Computed values

| Formula | Symmetry | System | Theory | Remark | Result | expt. |
|---|---|---|---|---|---|---|
| CaScAuSe3 | No. 11 | - | DFT (r2SCAN) | - | density 6.278 g/cm³; mean distance to the nearest neighbour 2.716 Å; lattice constant a 7.727 Å; lattice constant b 3.943 Å; lattice constant c 9.342 Å; β of the conventional cell 105.3 ° | - |
| Rh4As4Te3Se | No. 146 | - | hybrid DFT (HSE06) | - | density 8.571 g/cm³; mean distance to the nearest neighbour 2.501 Å; lattice constant a 8.606 Å; lattice constant c 10.63 Å; mean distance from the Rh site to its 6 nearest neighbours 2.540 Å | - |
| pyrochlore Lu2Pt2O7 | - | - | DFT (r2SCAN) | - | density 10.96 g/cm³; mean distance to the nearest neighbour 2.065 Å; lattice constant a 10.11 Å; mean distance from the Pt site to its 6 nearest neighbours 2.018 Å | - |
| YAgSeTe | No. 166 | - | DFT (PBEsol) | - | density 6.416 g/cm³; mean distance to the nearest neighbour 2.786 Å; lattice constant a 4.546 Å; lattice constant c 35.00 Å; mean distance from the Y site to its 7 nearest neighbours 3.005 Å | - |
| CaTiIrAl | No. 129 | - | DFT (r2SCAN) | - | density 7.353 g/cm³; mean distance to the nearest neighbour 2.750 Å | - |
| BaAs2H8 | No. 12 | - | r2SCAN+D3(BJ) | - | density 2.969 g/cm³; mean distance to the nearest neighbour 1.780 Å; lattice constant a 11.98 Å; lattice constant b 4.335 Å; lattice constant c 6.900 Å; β of the conventional cell 112.8 ° | - |
| La2Pt4InSi3 | No. 115 | - | DFT (r2SCAN) | - | density 10.80 g/cm³; mean distance to the nearest neighbour 2.636 Å; lattice constant a 4.335 Å; lattice constant c 10.29 Å; mean distance from the Si site to its first shell of neighbours 2.524 Å | - |
| quartz (SiO2) | No. 152 | - | DFT (r2SCAN) | - | density 2.630 g/cm³; mean distance to the nearest neighbour 1.613 Å; lattice constant a 4.923 Å; lattice constant c 5.421 Å; shortest distance from Si to another atom 1.613 Å | density = 2.65 g/cm³ (β-quartz (low-temperature form, trigonal), 293 K), a = 4.921, c = 5.416 Å (diffraction) |
| Ba2NiPtSe6 | No. 164 | - | DFT (PBEsol) | - | density 6.836 g/cm³; mean distance to the nearest neighbour 2.620 Å; lattice constant a 6.717 Å; lattice constant c 6.230 Å; mean distance from the Se site to its 2 nearest neighbours 2.467 Å | - |
| antifluorite Li2S | - | - | DFT (PBEsol) | - | density 1.687 g/cm³; mean distance to the nearest neighbour 2.449 Å; lattice constant a 5.655 Å; mean distance from the S site to its 8 nearest neighbours 2.449 Å | density = 1.63 g/cm³ (fluorite, X-ray), a = 5.716 Å |
| MgCoO2 | No. 123 | - | DFT (r2SCAN) | not the ground state | density 5.136 g/cm³; mean distance to the nearest neighbour 2.086 Å; lattice constant a 2.951 Å; lattice constant c 4.280 Å; mean distance from the Co site to its 4 nearest neighbours 2.086 Å | - |
| CBrN | No. 44 | - | HSE06+D3 | - | density 2.280 g/cm³; mean distance to the nearest neighbour 1.364 Å; lattice constant b 6.564 Å; lattice constant c 5.704 Å; mean distance from the Br site to its first shell of neighbours 1.779 Å | CBrN (Pmmn): density = 2.015 g/cm³ (293 K) |
| In3Al2P5 | No. 123 | - | DFT (r2SCAN) | - | density 4.475 g/cm³; mean distance to the nearest neighbour 2.492 Å; lattice constant a 3.522 Å; lattice constant c 16.55 Å; mean distance from the Al site to its 5 nearest neighbours 2.584 Å | - |
| In3GaAl2P6 | No. 21 | - | DFT (r2SCAN) | - | density 3.952 g/cm³; mean distance to the nearest neighbour 2.424 Å; lattice constant a 5.669 Å; lattice constant b 17.01 Å; lattice constant c 5.700 Å; mean distance from the P site to its 4 nearest neighbours 2.461 Å | - |
| MgHf4N5 | No. 71 | - | DFT (r2SCAN) | - | density 11.81 g/cm³; mean distance to the nearest neighbour 2.240 Å; lattice constant a 3.186 Å; lattice constant b 4.484 Å; lattice constant c 15.91 Å; mean distance from the Hf site to its 6 nearest neighbours 2.249 Å | - |
| Y2Mo2O7 | No. 227 | uniaxial [001] strain of -0.8% | DFT (r2SCAN) | - | density 5.918 g/cm³; mean distance to the nearest neighbour 2.077 Å; shortest distance from Y to its first shell of neighbours 2.222 Å; longest distance from Y to its first shell of neighbours 2.468 Å; mean transverse strain 0.235 % | - |